formula & symmetry & case & measured & method & remark & result \\
\hline
FeO & Fm-3m & +4.5% uniaxial strain along [111] & FeO (Fm-3m): ordered moment 4.03 μB (for Fe, for the composition Fe₀.₉₉O, at 8 K, by neutron diffraction, on a powder) & DFT-PBEsol & - & density of states within about 0.2 eV of the Fermi level 0.683 states/eV per atom; mean Fermi velocity 2.831 10⁵ m/s; spin polarisation near the Fermi level -91.24 %; largest spin moment on one atom 3.603 μB; energy relative to the unstrained cell 5.889 meV/atom; uniaxial stress, positive in tension 4.277 GPa \\
monoclinic LaSi$_{4}$Ti$_{3}$ & Pm, no. 6 & -1.2% biaxial strain in the (010) plane & - & revPBE & - & density of states within about 0.2 eV of the Fermi level 0.581 states/eV per atom \\
cubic NiSb & Fm$\bar{3}$m, no. 225 & - & - & DFT (LDA) & - & density of states within about 0.2 eV of the Fermi level 0.603 states/eV per atom; mean Fermi velocity 9.189 10⁵ m/s; energy relative to the P63/mmc structure 297.7 meV/atom \\
cubic Al & Fm$\bar{3}$m, no. 225 & +2% biaxial strain in the (001) plane & - & DFT-PBEsol & - & density of states within about 0.2 eV of the Fermi level 0.395 states/eV per atom; mean Fermi velocity 15.02 10⁵ m/s; mean in-plane stress, positive in tension 2.955 GPa \\
orthorhombic Ag$_{6}$SiZn & Pmm2, no. 25 & +2.25% biaxial strain in the (001) plane, other dimensions held & - & WC & - & density of states within about 0.2 eV of the Fermi level 0.248 states/eV per atom; energy relative to the unstrained cell 12.75 meV/atom; mean in-plane stress, positive in tension 5.046 GPa \\
trigonal GaGe$_{2}$ScTe$_{5}$ & P3m1, no. 156 & +2% biaxial strain in the (0001) plane, other dimensions held & - & DFT-r2SCAN & - & density of states within about 0.2 eV of the Fermi level 0.415 states/eV per atom \\
cubic SiTa$_{2}$ & Fm$\bar{3}$m, no. 225 & - & - & DFT-PBE & - & density of states within about 0.2 eV of the Fermi level 0.659 states/eV per atom; mean Fermi velocity 5.525 10⁵ m/s; shear modulus (Hill average) 31.41 GPa; Young's modulus (Hill average) 88.83 GPa \\
L12 AlCu$_{3}$ & - & - & - & DFT-r2SCAN & - & density of states within about 0.2 eV of the Fermi level 0.285 states/eV per atom; mean Fermi velocity 11.26 10⁵ m/s \\
tetragonal CdCl$_{4}$Ni & I$\bar{4}$, no. 82 & on the lattice of CdZnCl4 & - & DFT-PBEsol & - & density of states within about 0.2 eV of the Fermi level 1.097 states/eV per atom; spin polarisation near the Fermi level -100 %; largest spin moment on one atom 1.418 μB \\
cubic BiCuLi$_{2}$ & Fm$\bar{3}$m, no. 225 & at 8 GPa & - & revPBE & - & density of states within about 0.2 eV of the Fermi level 0.301 states/eV per atom; mean Fermi velocity 7.916 10⁵ m/s \\
Cu3Au-type Pt$_{3}$Zn & - & +2% uniaxial strain along [001] & - & DFT-PBE & - & density of states within about 0.2 eV of the Fermi level 0.902 states/eV per atom; energy relative to the unstrained cell 2.369 meV/atom; uniaxial stress, positive in tension 2.654 GPa \\
B2 AlIr & Pm$\bar{3}$m, no. 221 & -2% uniaxial strain along [111] & - & DFT (LDA) & doubtful & density of states within about 0.2 eV of the Fermi level 0.245 states/eV per atom \\
rhombohedral AgAu & R$\bar{3}$m, no. 166 & - & - & vdW-DF & - & density of states within about 0.2 eV of the Fermi level 0.284 states/eV per atom; mean Fermi velocity 13.61 10⁵ m/s \\
NiPtAsI & P3m1 & - & - & DFT-PBE & - & density of states within about 0.2 eV of the Fermi level 0.634 states/eV per atom; mean Fermi velocity 3.303 10⁵ m/s \\
MgAg4Sn & F-43m & on the lattice of MgCu4Sn & - & DFT (LDA) & doubtful & density of states within about 0.2 eV of the Fermi level 0.124 states/eV per atom \\
Ca2TiCrO6 & P4/mmm & - & - & DFT-PBE & - & density of states within about 0.2 eV of the Fermi level 0.312 states/eV per atom; spin polarisation near the Fermi level 99.42 %; largest spin moment on one atom 1.826 μB \\
L10 CoPt & - & - & ordered moment 1.7 μB (for Co, on a powder) & DFT-r2SCAN & - & density of states within about 0.2 eV of the Fermi level 0.744 states/eV per atom; mean Fermi velocity 4.589 10⁵ m/s; spin polarisation near the Fermi level -60.42 %; largest spin moment on one atom 2.168 μB \\
orthorhombic ordered PdGe$_{0.5}$Si$_{0.5}$ & Pmc2$_{1}$, no. 26 & +1.8% shear strain between [001] and [100] & - & PBE+SOC & - & density of states within about 0.2 eV of the Fermi level 0.281 states/eV per atom \\
full-Heusler AlCo$_{2}$Cr & - & +2.4% biaxial strain in the (001) plane & - & DFT-PBE & - & density of states within about 0.2 eV of the Fermi level 0.921 states/eV per atom; mean Fermi velocity 1.352 10⁵ m/s; spin polarisation near the Fermi level 99.31 %; largest spin moment on one atom 1.494 μB \\
hexagonal CrN & P$\bar{6}$m2, no. 187 & - & - & TPSS & - & density of states within about 0.2 eV of the Fermi level 0.715 states/eV per atom; mean Fermi velocity 3.303 10⁵ m/s \\
rhombohedral NbSc$_{2}$Se$_{6}$Ta & R3, no. 146 & +1% biaxial strain in the (0001) plane & - & DFT-PBEsol & - & density of states within about 0.2 eV of the Fermi level 0.531 states/eV per atom \\
TiMoC2 & R-3m & -1.2% uniaxial strain along [0001] & - & DFT-r2SCAN & - & density of states within about 0.2 eV of the Fermi level 0.319 states/eV per atom; mean Fermi velocity 5.518 10⁵ m/s; energy relative to the unstrained cell 2.298 meV/atom; uniaxial stress, positive in tension -5.854 GPa \\
CuAl7 & Pmmm & - & - & DFT-r2SCAN & - & density of states within about 0.2 eV of the Fermi level 0.369 states/eV per atom \\
hexagonal HfN$_{2}$V & P$\bar{6}$m2, no. 187 & on the lattice of HfTaN2 & - & optB88-vdW & - & density of states within about 0.2 eV of the Fermi level 0.480 states/eV per atom; mean Fermi velocity 2.855 10⁵ m/s \\
SnWS4 & P2/m & at 4 GPa & - & vdW-DF-C09 & - & density of states within about 0.2 eV of the Fermi level 0.301 states/eV per atom \\
orthorhombic SiTi & Cmmm, no. 65 & +2.4% biaxial strain in the (100) plane, other dimensions held & - & DFT-r2SCAN & - & density of states within about 0.2 eV of the Fermi level 0.539 states/eV per atom \\
ScGaAl2As4 & I4/mmm & on the lattice of ScInAl2As4 & - & DFT-PBE & - & density of states within about 0.2 eV of the Fermi level 0.448 states/eV per atom \\
rhombohedral FeNi$_{2}$Pt & R$\bar{3}$m, no. 166 & - & - & DFT-PBEsol & - & density of states within about 0.2 eV of the Fermi level 1.059 states/eV per atom; mean Fermi velocity 3.275 10⁵ m/s; spin polarisation near the Fermi level -65.91 %; largest spin moment on one atom 2.787 μB \\
monoclinic ordered Zr$_{0.5}$Ti$_{0.5}$N & C2/m, no. 12 & - & - & LAK & - & density of states within about 0.2 eV of the Fermi level 0.398 states/eV per atom \\
D022 Ni$_{3}$V & - & at 4 GPa & - & revTPSS & - & density of states within about 0.2 eV of the Fermi level 0.667 states/eV per atom; mean Fermi velocity 2.728 10⁵ m/s \\
trigonal CGeSiSn & P3m1, no. 156 & -2.4% uniaxial strain along [11-20], other dimensions held & - & DFT (LDA) & - & density of states within about 0.2 eV of the Fermi level 0.054 states/eV per atom; energy relative to the unstrained cell 7.066 meV/atom; uniaxial stress, positive in tension -5.332 GPa \\
SSeTi & - & 2D form, +2.4% biaxial strain in its plane & - & DFT-PBEsol & - & density of states within about 0.2 eV of the Fermi level 0.164 states/eV per atom \\